{"compound": "ordered Zr0.5Ti0.5O2 (001)", "space_group": "P2/c", "system": "10.2 Å thick film", "method": "r2SCAN", "electron affinity χ [eV]": 3.62}
{"compound": "GeMoSi5W2", "space_group": "Fmm2", "system": "neutral Ge-on-W antisite (GeW), 27-atom host supercell, chemical potentials taken from the elemental phases", "method": "LDA", "formation energy [eV]": 4.90}
{"compound": "Li2O", "space_group": "Fm-3m", "method": "PBEsol", "enthalpy of formation [eV atom⁻¹]": -1.87, "experiment": "formation enthalpy -598 kJ/mol (298 K, Kubaschewski thermochemical tables)"}
{"compound": "LiAg", "system": "(110) film, about 11 Å thick, with Zn for the outermost Li", "method": "r2SCAN", "average DOS within approximately ±0.2 eV of the Fermi level [states/eV per atom]": 0.339}
{"compound": "AlIrMnTa", "space_group": "F-43m", "method": "PBE", "computed E_gap [eV]": 0.00}
{"compound": "CdO", "space_group": "Fm-3m", "method": "LDA", "polycrystalline P-wave velocity [km/s]": 5.607, "transverse wave speed cT in a polycrystalline solid [km/s]": 2.755, "Debye characteristic temperature from elastic data [K]": 398.1, "experiment": "Debye temperature 450 K"}
{"compound": "Ge2Si", "space_group": "Imma", "system": "neutral Li interstitial, 30-atom cell", "method": "PBEsol", "maximum host-atom displacement [Å]": 0.096}
{"compound": "CdZn4S5", "space_group": "I-4m2", "system": "(100) surface, 7.8 Å film", "method": "PBE", "electron affinity χ [eV]": 3.91}
{"compound": "AsRuSb", "space_group": "Pmn21", "system": "P-for-As substitution (PAs), 1 in every 8, with -1% equibiaxial strain parallel to (010) in the ordered crystal's frame", "method": "PET-OMat-S (machine-learned potential)", "substitutional energy [eV]": -0.24}
{"compound": "chalcostibite CuS2Sb (100)", "system": "9.0 Å thick film", "method": "r2SCAN", "ionization potential [eV]": 5.10, "experiment": "CuS2Sb (Pnma): ionisation energy 4.98 eV (XPS)"}
{"compound": "CdAl2", "space_group": "Immm", "system": "(100) surface, 13.0 Å film", "method": "PBEsol", "work function φ [eV]": 4.05}
{"compound": "cubic Laves phase Fe2Lu", "system": "Ni-for-Fe substitution (NiFe), 1 out of 16", "method": "PBE", "unit-cell parameter a [Å]": 7.156, "average of the 6 shortest interatomic distances from the doping site [Å]": 2.563, "relative variation of the volume per atom [%]": 0.673}
{"compound": "Al5Cu2Ni2Pt", "space_group": "P3m1", "method": "PBE", "average DOS within approximately ±0.2 eV of the Fermi level [states/eV per atom]": 0.316}
{"compound": "NbO5V (100)", "space_group": "Pmn21", "system": "9.3 Å thick film", "method": "PBE", "electron affinity χ [eV]": 5.08}
{"compound": "Na3LiC2O6", "space_group": "Cm", "method": "PBEsol", "electron effective mass [m₀]": 0.67}
{"compound": "Ba2O6TaY (110)", "space_group": "Fm-3m", "system": "6.0 Å thick film", "method": "PBE", "ionization potential [eV]": 4.95}
{"compound": "ordered Al0.5Ga0.5Te0.5Se0.25S0.25", "system": "freestanding sheet", "method": "PBE0@PBE", "computed E_gap [eV]": 3.02}
{"compound": "Ga3Se5TeTl3", "space_group": "Cm", "method": "r2SCAN+D4", "computed E_gap [eV]": 0.53}
{"compound": "IrMo3", "space_group": "Pm-3n", "system": "Pt-for-Ir substitution (PtIr), 25% Pt-doped", "method": "PBEsol+SOC", "average DOS within approximately ±0.4 eV of the Fermi level [states/eV per atom]": 1.075}
{"compound": "Mo2Ta2W (010)", "space_group": "Fmmm", "system": "9.1 Å thick film", "method": "r2SCAN", "work function φ [eV]": 4.77}
{"compound": "Co2HfSi2 (100)", "space_group": "I4/mmm", "system": "5.5 Å thick film", "method": "PW91", "computed E_gap [eV]": 0.00}
{"compound": "SbTeTh (100)", "space_group": "P4/nmm", "system": "10.9 Å thick film", "method": "r2SCAN", "work function φ [eV]": 4.06}
{"compound": "ordered Sn0.75Ge0.25SSe", "space_group": "P3m1", "system": "freestanding sheet, N = 2 layers", "method": "LDA", "remark": "doubtful", "electron affinity χ [eV]": 6.11}
{"compound": "ordered Ga0.25Al0.75P0.25Sb0.75", "space_group": "Pm", "method": "PET-OMAD-S (machine-learned potential)", "transverse wave speed cT in a polycrystalline solid [km/s]": 2.584, "Debye characteristic temperature from elastic data [K]": 287.6}
{"compound": "NbP", "space_group": "P-6m2", "system": "neutral P self-interstitial (P_i), 36-atom simulation cell, Nb-rich chemical potentials", "method": "MACE-MPA-0 (machine-learned potential)", "formation energy [eV]": 4.33}
{"compound": "AsBeLi (100)", "space_group": "P4/nmm", "system": "7.5 Å thick film", "method": "SCAN", "electron affinity χ [eV]": 2.66}
{"compound": "MoSSe", "system": "freestanding sheet", "method": "Stillinger-Weber (force field)", "remark": "doubtful: the cell and its end members may not have kept one structure", "mixing energy relative to isostructural MoS2 and MoSe2 sheets [meV atom⁻¹]": 13.54}
{"compound": "Sn2Si4C5Ge", "space_group": "P3m1", "method": "PBEsol", "average DOS within approximately ±0.4 eV of the Fermi level [states/eV per atom]": 0.143}
{"compound": "GeSi4Sn (010)", "space_group": "Cm", "system": "film thickness: 8.0 Å, termination: H", "method": "PBEsol", "electron affinity χ [eV]": 3.55}
{"compound": "NbO4Ti", "space_group": "I-4m2", "method": "PBEsol", "unit-cell parameter a [Å]": 3.902, "length of lattice vector c [Å]": 9.557}
{"compound": "GeO4Ti (100)", "space_group": "Cmmm", "system": "9.7 Å thick film", "method": "LDA", "ionization potential [eV]": 7.77}
{"compound": "Br6MgSn2", "space_group": "P-31m", "system": "neutral Br-site vacancy (VBr), 27-atom host supercell, chemical potentials taken from the elemental phases", "method": "SevenNet-l3i5+D3(BJ) (machine-learned potential)", "formation energy [eV]": 2.17}